Computed values

Cs4BiTaCl12 (space group R-3m, #166) by PBE => unit-cell edge length a 7.774 angstrom, density ρ 3.323 g/cc, average nearest-neighbor distance ⟨dNN⟩ 2.770 angstrom, shortest Ta–X distance (X in the first shell) 2.375 angstrom, maximum first-shell bond length around tantalum 2.375 angstrom
WMoO4 (space group P-6m2, #187), biaxial ε∥ = -3%, (0001) plane by PBE+D3(BJ) => unit-cell edge length a 2.738 angstrom, c lattice constant 10.10 angstrom, density ρ 8.702 g/cc, average nearest-neighbor distance ⟨dNN⟩ 2.020 angstrom, shortest Mo–X distance (X in the first shell) 2.013 angstrom, maximum first-shell bond length around molybdenum 2.013 angstrom
Hf2Ta3WC6 (space group C2, #5), uniaxial strain ∥ [100]: -2% by PBE => unit-cell edge length a 5.414 angstrom, cell length b 9.618 angstrom, c lattice constant 5.546 angstrom, density ρ 14.09 g/cc, average nearest-neighbor distance ⟨dNN⟩ 2.228 angstrom, shortest C–X distance (X in the first shell) 2.220 angstrom
CoAg (space group P-6m2, #187), uniaxial strain ∥ [11-20]: -1.2% by LDA => unit-cell edge length a 2.646 angstrom, c lattice constant 4.401 angstrom, density ρ 10.48 g/cc, average nearest-neighbor distance ⟨dNN⟩ 2.610 angstrom, shortest Co–X distance (X in the first shell) 2.610 angstrom, maximum first-shell bond length around cobalt 2.678 angstrom
La2YAl3O9 (space group Cmmm), +1% biaxial strain in the (001) plane by PBE => unit-cell edge length a 5.401 angstrom, cell length b 16.19 angstrom, c lattice constant 3.751 angstrom, density ρ 5.992 g/cc, average nearest-neighbor distance ⟨dNN⟩ 2.046 angstrom, shortest Al–X distance (X in the first shell) 1.875 angstrom
TiVO4 (space group Cmmm, #65), biaxial ε∥ = -0.8%, (100) plane by PBEsol => unit-cell edge length a 6.459 angstrom, cell length b 6.449 angstrom, c lattice constant 2.852 angstrom, density ρ 4.552 g/cc, average nearest-neighbor distance ⟨dNN⟩ 1.911 angstrom, shortest V–X distance (X in the first shell) 1.896 angstrom
SnWO5 (space group Cc, #9), uniaxial strain ∥ [010]: -2% by r2SCAN => unit-cell edge length a 13.08 angstrom, cell length b 4.752 angstrom, c lattice constant 5.568 angstrom, density ρ 7.609 g/cc, average nearest-neighbor distance ⟨dNN⟩ 1.874 angstrom, shortest Sn–X distance (X in the first shell) 1.945 angstrom
Mn2PtPd3Ni6 (space group Pmm2, #25) by PBE => unit-cell edge length a 3.686 angstrom, cell length b 3.735 angstrom, c lattice constant 11.29 angstrom, density ρ 10.44 g/cc, average nearest-neighbor distance ⟨dNN⟩ 2.578 angstrom
rhombohedral perovskite CsGeBr3 by PBEsol => unit-cell edge length a 7.738 angstrom, c lattice constant 9.549 angstrom, density ρ 4.479 g/cc, average nearest-neighbor distance ⟨dNN⟩ 2.878 angstrom [measured: a = 7.899, c = 9.998 Å (powder X-ray diffraction)]
MgCd2Se3 (space group P21, #4), uniaxial strain ∥ [010]: -0.5% by r2SCAN => unit-cell edge length a 4.313 angstrom, cell length b 7.003 angstrom, c lattice constant 11.30 angstrom, density ρ 4.816 g/cc, average nearest-neighbor distance ⟨dNN⟩ 2.599 angstrom, shortest Cd–X distance (X in the first shell) 2.651 angstrom
CsAu3O2 (space group P-3m1), -1.5% biaxial strain in the (10-10) plane by PBE => unit-cell edge length a 6.226 angstrom, c lattice constant 5.175 angstrom, density ρ 7.342 g/cc, average nearest-neighbor distance ⟨dNN⟩ 2.339 angstrom, shortest O–X distance (X in the first shell) 2.038 angstrom, maximum first-shell bond length around oxygen 2.043 angstrom
MnFeTi4O8 (space group F-43m, #216) by PBEsol => unit-cell edge length a 8.433 angstrom, density ρ 4.765 g/cc, average nearest-neighbor distance ⟨dNN⟩ 1.980 angstrom, shortest Ti–X distance (X in the first shell) 2.028 angstrom, maximum first-shell bond length around titanium 2.040 angstrom